Simulation summary

| Compound | Space group | System | Method | Remark | Result | experiment |
|---|---|---|---|---|---|---|
| CuPt-ordered InGaSb2 | R3m | +1% biaxial strain in the (11-20) plane | PBEsol | - | V/N 32.0 Å^3/atom | - |
| Rb2PdF6 | Fm-3m | -2% biaxial strain in the (001) plane | PBEsol | without LO-TO splitting | maximum zone-center phonon frequency (no LO-TO splitting) 593 cm-1 | - |
| tin silicide SnSi7 | R3, no. 146 | under an applied pressure of 6 GPa | PBEsol | - | relative volume change -6.477 % | - |
| GaB3SbAs3 | Ima2 | Cm order with 42% unlike pairs | HSE06 | - | calculated band gap 1.00 eV | - |
| intermetallic ZrMnAu | C2/m, no. 12 | - | PBEsol | - | shortest bond length from Au to its first coordination sphere 2.685 Å; maximum distance from Au to its first-shell neighbors 3.115 Å | - |
| gallium aluminum nitride GaAlN2 | P3m1, no. 156 | +0.75% equibiaxial strain in (0001) | PBE | - | out-of-plane strain ε_⊥ for the (0001) orientation -0.353 % | - |
| Ruddlesden-Popper TiSr2O4 | I4/mmm, no. 139 | -1% equibiaxial strain in (110) | rigid-ion Morse (force field) | - | V/N 13.6 Å^3/atom | unstrained TiSr2O4 (I4/mmm): volume 13.58 Å³/atom (diffraction) |
| intermetallic CuAl3 | R-3m, no. 166 | +0.5% equibiaxial strain in (11-20) | PBEsol | - | DOS within ~0.2 eV of E_F 0.358 states/eV per atom; E_strained − E_unstrained 0.306 meV/atom; mean biaxial stress (tension positive) 0.741 GPa | - |
| barium strontium titanium oxide Ba2SrTi3O9 | Amm2, no. 38 | -2.25% strain applied along the [100] axis | r2SCAN | - | E_strained − E_unstrained 4.909 meV/atom; uniaxial stress (tension positive) -5.448 GPa | - |
| HfWN2 | P-6m2 | - | SevenNet-0 (machine-learned potential) | - | bulk modulus B 286 GPa | - |
| K3B2Ta2NbO12 | Amm2, no. 38 | - | PBEsol | - | calculated band gap 2.42 eV | - |
| Ru5GeSi4 | R-3m | +2.4% shear strain between [1-100] and [11-20] | r2SCAN | - | DOS within ~0.2 eV of E_F 0.138 states/eV per atom; E_strained − E_unstrained 2.466 meV/atom; tangential stress 2.653 GPa | - |
| InB3N2P2 | Pmm2 | - | PBE+D3(BJ) | - | V/N 13.6 Å^3/atom | - |
| potassium sodium iron arsenide KNaFe4As4 | Cmmm, no. 65 | ferromagnetic (001) planes stacked antiferromagnetically | LDA | doubtful: it includes the strain energy of another functional's geometry | energy relative to the ferromagnetically initialized state 32.58 meV per Fe atom | - |
| yttrium scandium nitride YSc2N3 | I4/mmm, no. 139 | +2.4% equibiaxial strain in (001) | r2SCAN | - | lattice parameter a 3.380 Å; unit-cell edge length c 13.74 Å; D_calc 4.671 g/cm³; average nearest-neighbor distance 2.222 Å; shortest bond length from Y to its first coordination sphere 2.372 Å; maximum distance from Y to its first-shell neighbors 2.390 Å | - |
| aluminum antimonide AlSb | - | - | PBE | - | calculated band gap 1.24 eV | band gap 1.6 eV (300 K) |